DFT results

Within MACE-MPA-0 (machine-learned potential), monoclinic In12P6BiSb4As (Cm) is found to have a formation energy of -0.1 eV per atom.
A sheet of gamma-InSe (R3m) (layer number N = 1) was studied in LDA (remark: doubtful: it includes the strain energy of another functional's geometry), where its formation energy equals -0.4 eV per atom.
A sheet of C4AsP3Te2 was studied in PBE (remark: doubtful: it includes the strain energy of another functional's geometry), where its formation energy equals 0.7 eV per atom.
orthorhombic HfSnO4 (Cmmm) was studied in LAK (remark: doubtful: it includes the strain energy of another functional's geometry), where its formation energy equals -3.0 eV per atom.
Sn3SiO8 (P2) was studied in SevenNet-0+D3(BJ) (machine-learned potential), where its formation energy equals -2.0 eV per atom.
YGaAlN3 (Cc) was studied in RPBE (remark: doubtful: it includes the strain energy of another functional's geometry), where its formation energy equals -1.0 eV per atom.
Within PET-OMat-S (machine-learned potential), hexagonal NaHg2 (P6/mmm) is found to have a formation energy of -0.2 eV per atom. Experiment gives it a formation enthalpy of -75 kJ/mol (at room temperature).
Within r2SCAN+rVV10, monoclinic Ge2BiSb3Te8 (Cm) (remark: doubtful: it includes the strain energy of another functional's geometry) is found to have a formation energy of -0.1 eV per atom.
Within PBEsol+D3(BJ), Cu2S (P43212) (remark: doubtful: it includes the strain energy of another functional's geometry) is found to have a formation energy of -0.2 eV per atom. Measurements on Cu2S (phase not stated) find a formation enthalpy of -79.5 kJ/mol.
NaLaSn2O6 (I-42m) was studied in PBEsol, where its formation energy equals -2.2 eV per atom.
trigonal Hf2S2SeTe (P3m1) was studied in PBEsol (remark: doubtful: it includes the strain energy of another functional's geometry), where its formation energy equals -1.3 eV per atom.
Within MACE-MPA-0 (machine-learned potential), trigonal TiMo3C2N2 (P-3m1) is found to have a formation energy of -0.4 eV per atom.
monoclinic NbWSi4 (C2/m) was studied in PBE, where its formation energy equals -0.4 eV per atom.
Within PBEsol, VCoSi (Pnma) is found to have a formation energy of -0.7 eV per atom.
Within r2SCAN, monoclinic PbMg5TeSSe4 (Cm) is found to have a formation energy of -1.2 eV per atom.
HgInGaTe4 (I-4) was studied in AM05, where its formation energy equals -0.3 eV per atom.
Within PBE, MgTiO3 (C2/m) is found to have a formation energy of -2.9 eV per atom. Experimentally, MgTiO3 (geikielite, R-3) has a formation enthalpy of -375.8 kcal/mol.
monoclinic ScIn2Al2GaN6 (Cm) was studied in PW91 (remark: doubtful: it includes the strain energy of another functional's geometry), where its formation energy equals -0.9 eV per atom.
monoclinic LaLuY2O6 (Cm) was studied in PBEsol, where its formation energy equals -3.6 eV per atom.
hexagonal NaAgCO3 (P63/mmc) was studied in PBEsol+D3, where its formation energy equals -1.3 eV per atom.
rhombohedral In2O3 was studied in BLYP (remark: doubtful: it includes the strain energy of another functional's geometry), where its formation energy equals -1.5 eV per atom. Experiment gives In2O3 (R-3c) a formation enthalpy of -925.92 kJ/mol, or -1.9193 eV/atom (α, 298 K).
Within PW91, hexagonal Ge3Sn3N8 (P-6) (remark: doubtful: it includes the strain energy of another functional's geometry) is found to have a formation energy of 0.2 eV per atom.
Al4Sb3N (P-43m) was studied in r2SCAN, where its formation energy equals -0.2 eV per atom.
CsKPb2Br6 (Amm2) was studied in PBE (remark: doubtful: it includes the strain energy of another functional's geometry), where its formation energy equals -1.4 eV per atom.
Ta2Co (I4/mcm) was studied in PET-OMat-S (machine-learned potential), where its formation energy equals -0.2 eV per atom.
rhombohedral WSTe (R3m) was studied in PBE (remark: doubtful: it includes the strain energy of another functional's geometry), where its formation energy equals -0.4 eV per atom.
TiWNi4 (C2/m) was studied in PBEsol, where its formation energy equals -0.3 eV per atom.
Within PBE, rhombohedral PtCoO2 (R-3m) is found to have a formation energy of -0.9 eV per atom.
Within PBEsol, LuYOsAg (F-43m) (remark: doubtful) is found to have a formation energy of -0.3 eV per atom.
cubic MgZrRuGa (F-43m) was studied in PBEsol, where its formation energy equals -0.3 eV per atom.
A sheet of rhombohedral BiSbSTe2 (R3m) (layer number N = 1) was studied in PBE+D3(BJ), where its formation energy equals -0.2 eV per atom.
Within PBEsol, trigonal MgZnSe2 (P3m1) is found to have a formation energy of -0.9 eV per atom.